## chalcopyrite AgGaS2
DFT (PBEsol) results
volume: 21.2 Å³/atom
expt.: volume = 21.15 Å³/atom (diffraction)

## FeNiB2 in Pmn21
MACE-MPA-0 (machine-learned potential) results
remark: doubtful: it relaxed to a cell whose proportions differ from the given one's by over 8%
volume: 7.9 Å³/atom

## HfZr2GeSi2N8 in Pm, No. 6
PET-OMat-S+D3(BJ) (machine-learned potential) results
volume: 13.9 Å³/atom

## TiNbB4 in Immm
DFT (PBEsol) results
volume: 8.7 Å³/atom

## SnSiO4 in P-421m
rigid-ion Morse (force field) results
volume: 10.1 Å³/atom

## ordered Sn0.25Si0.75 in R3m, No. 160
DFT (PBE) results
volume: 24.0 Å³/atom

## Sr2TiSnO6 in I4/m
rigid-ion Morse (force field) results
remark: doubtful
volume: 12.7 Å³/atom

## ordered Sn0.1Si0.4Ge0.5 in Imm2, No. 44
PET-OMAD-S (machine-learned potential) results
volume: 22.5 Å³/atom

## Cs2PtClF5 in I4mm
PET-MAD-S 1.6 (machine-learned potential) results
volume: 22.0 Å³/atom

## low cristobalite (SiO2)
BKS (force field) results
volume: 13.2 Å³/atom
expt.: volume = 14.36 Å³/atom (301 K, diffraction)

## ScAlO3 in R3c, No. 161
SevenNet-0 (machine-learned potential) results
volume: 10.1 Å³/atom
expt.: ScAlO3 (Pnma): volume = 9.30 Å³/atom (diffraction)

## Fe3Ni3Au2 in P2/m, No. 10
DFT-LDA results
volume: 12.2 Å³/atom

## Rb2NaAgTi2O6 in C2, No. 5
DFT (PBEsol) results
volume: 15.0 Å³/atom

## Ta2WMo3C3N3 in P31m, No. 157
rev-vdW-DF2 results
volume: 10.3 Å³/atom

## V2TaNbO8 in C222
SevenNet-l3i5 (machine-learned potential) results
volume: 12.8 Å³/atom

## SrCaOsH6 in F-43m, No. 216
DFT (PBEsol) results
volume: 11.1 Å³/atom

## WSn2 in P6_222, No. 180
DFT (PBE) results
volume: 20.0 Å³/atom

## ordered In0.5Ga0.5S in R3m, No. 160
PET-OMAD-S+D3(BJ) (machine-learned potential) results
volume: 22.2 Å³/atom

## diamond-cubic Ge
DFT (PBE) results
volume: 24.2 Å³/atom
expt.: volume = 22.63 Å³/atom (298 K, diffraction)

## ordered ZnTe0.5S0.5 in P-4m2, No. 115
r2SCAN meta-GGA results
volume: 23.7 Å³/atom

## Rb in Im-3m, No. 229
PBEsol+D3(BJ) results
volume: 79.2 Å³/atom
expt.: volume = 88.23 Å³/atom (77 K, diffraction)

## As2O3 in P2_1/c, No. 14
PBE+D3(BJ) results
volume: 16.3 Å³/atom
expt.: As2O3 (Fd-3m): volume = 16.98 Å³/atom (diffraction)

## W2FeB2 in Immm, No. 71
MACE-MPA-0 (machine-learned potential) results
volume: 10.5 Å³/atom

## MnSe in Fm-3m, No. 225
DFT-LDA results
volume: 16.6 Å³/atom
expt.: MnSe (P63mc): volume = 24.70 Å³/atom (diffraction)